Calculated properties

Al1 B1 N2 in P3m1, #156, -1% biaxial strain parallel to (0001) by DFT (PBEsol) => cell length a 2.823 Å, c-axis lattice parameter 4.682 Å, crystal density 3.383 g/cm^3, average nearest-neighbor distance 1.636 Å, shortest Al nearest-neighbour distance 1.792 Å, maximum distance from Al to its first-shell neighbors 1.890 Å
CaCuOS in Pmmm, at 4.5 GPa by DFT (PBE) => cell length a 3.559 Å, cell length b 4.065 Å, c-axis lattice parameter 4.373 Å, crystal density 3.982 g/cm^3, average nearest-neighbor distance 2.238 Å, shortest Cu nearest-neighbour distance 2.032 Å
Fe1 Mn2 Ni3 in Pmmm, #47, -3% uniaxial strain parallel to [100] by DFT (PBEsol) => cell length a 2.359 Å, cell length b 3.631 Å, c-axis lattice parameter 7.260 Å, crystal density 9.127 g/cm^3, average nearest-neighbor distance 2.359 Å, shortest Fe nearest-neighbour distance 2.359 Å
RuFe3Sn4 in R3 by DFT (PBEsol) => cell length a 7.116 Å, c-axis lattice parameter 8.753 Å, crystal density 9.649 g/cm^3, average nearest-neighbor distance 2.604 Å
Pb3 S1 Se2 in C2/m, #12, +3.6% biaxial strain parallel to (001) by r2SCAN meta-GGA => cell length a 7.750 Å, cell length b 13.43 Å, c-axis lattice parameter 4.263 Å, crystal density 7.627 g/cm^3, average nearest-neighbor distance 3.063 Å, shortest Se nearest-neighbour distance 3.096 Å
SnSi4C5 in P3m1, +0.75% biaxial strain in the (0001) plane by DFT (PBEsol) => cell length a 3.203 Å, c-axis lattice parameter 13.04 Å, crystal density 4.173 g/cm^3, average nearest-neighbor distance 1.907 Å, shortest Sn nearest-neighbour distance 2.057 Å, maximum distance from Sn to its first-shell neighbors 2.189 Å
PbSnSeTe in P4/mmm, -1% biaxial strain in the (001) plane by DFT (PBEsol) => cell length a 4.360 Å, c-axis lattice parameter 6.203 Å, crystal density 7.497 g/cm^3, average nearest-neighbor distance 3.083 Å, shortest Sn nearest-neighbour distance 3.083 Å, maximum distance from Sn to its first-shell neighbors 3.102 Å
Hf1 Si6 Ti5 in Pmmm, #47, at 20 GPa by r2SCAN meta-GGA => cell length a 3.584 Å, cell length b 3.949 Å, c-axis lattice parameter 11.22 Å, crystal density 6.130 g/cm^3, average nearest-neighbor distance 2.574 Å, shortest Ti nearest-neighbour distance 2.551 Å
ordered Mg₀.₂Cd₀.₈O in Cm, #8, at 10 GPa by DFT (PBEsol) => cell length a 11.33 Å, cell length b 3.362 Å, c-axis lattice parameter 8.423 Å, crystal density 6.570 g/cm^3, average nearest-neighbor distance 2.044 Å, shortest Mg nearest-neighbour distance 1.913 Å
Al3Ga3N4As2 in P3m1, +1.6% biaxial strain in the (0001) plane by DFT (PBEsol) => cell length a 3.441 Å, c-axis lattice parameter 16.96 Å, crystal density 4.735 g/cm^3, average nearest-neighbor distance 2.002 Å, shortest As nearest-neighbour distance 2.324 Å, maximum distance from As to its first-shell neighbors 2.476 Å
ordered AlP₀.₃₇₅As₀.₆₂₅ in Cm, #8, Cm ordered phase, 46% dissimilar pairs by DFT (PBE) => cell length a 26.18 Å, cell length b 3.994 Å, c-axis lattice parameter 6.911 Å, crystal density 3.153 g/cm^3, average nearest-neighbor distance 2.422 Å, cell angle beta (conventional cell) 95.02 °
Hf1 S2 Se2 Sn1 in Pm, #6, +0.8% biaxial strain parallel to (100) by PBE+D3(BJ) => cell length a 5.934 Å, cell length b 3.698 Å, c-axis lattice parameter 6.595 Å, crystal density 5.959 g/cm^3, average nearest-neighbor distance 2.588 Å, shortest S nearest-neighbour distance 2.509 Å
Ba3 Mn1 Nb2 O9 in P-3m1, #164 by PBE+U => cell length a 5.894 Å, c-axis lattice parameter 7.247 Å [experiment: a = 5.804, c = 7.133 Å (1.5 K, neutron powder diffraction)]
L10 FePt in P4/mmm, +1% biaxial strain in the (001) plane by DFT-LDA => cell length a 2.687 Å, c-axis lattice parameter 3.654 Å, crystal density 15.80 g/cm^3, average nearest-neighbor distance 2.636 Å, shortest Fe nearest-neighbour distance 2.636 Å, maximum distance from Fe to its first-shell neighbors 2.687 Å [experiment: unstrained FePt (tetragonal, P4/mmm): a = 2.72, c = 3.72 Å (primitive tetragonal cell, X-ray powder diffraction); unstrained FePt (tetraferroplatinum, P4/mmm): density 15.07 g/cm³]
Ag2 As1 Cl1 Tl2 in Pmn2₁, #31, +2% uniaxial strain parallel to [001] by DFT (PBE) => cell length a 4.466 Å, cell length b 9.213 Å, c-axis lattice parameter 8.457 Å, crystal density 7.014 g/cm^3, average nearest-neighbor distance 2.698 Å, shortest Ag nearest-neighbour distance 2.437 Å
B20 RuGe in P2₁3, #198, -2% biaxial strain parallel to (111) by DFT (PBE) => cell length a 4.846 Å, crystal density 10.15 g/cm^3, average nearest-neighbor distance 2.456 Å, shortest Ru nearest-neighbour distance 2.449 Å, maximum distance from Ru to its first-shell neighbors 3.024 Å, ε⊥ (normal to the (111) plane) 1.356 % [experiment: unstrained RuGe (cubic, P213): a = 4.85 Å]